r2SCAN run on Hg5ZnSeTe5 (P1), Sb_Te (site 4 of 5), 1 out of 15 finished: cell parameter a = 4.531 Å, unit-cell edge length b = 9.089 Å, lattice parameter c = 10.19 Å, ⟨d_NN⟩ (dopant site, 4-fold coordination) = 2.689 Å, volumetric strain based on volume per atom = -0.303 %
r2SCAN run on AuIn2 (Fm-3m) finished: cell parameter a = 6.565 Å [experiment: a = 6.517 Å (CaF2 type)]
r2SCAN run on Ba2CaReO6 (Fm-3m) finished: cell parameter a = 8.368 Å [experiment: a = 8.371 Å (diffraction)]
r2SCAN run on PNO (Cc), F_O, 1 out of 12 finished: cell parameter a = 6.789 Å, unit-cell edge length b = 6.425 Å, lattice parameter c = 4.841 Å, volumetric strain based on volume per atom = 2.335 %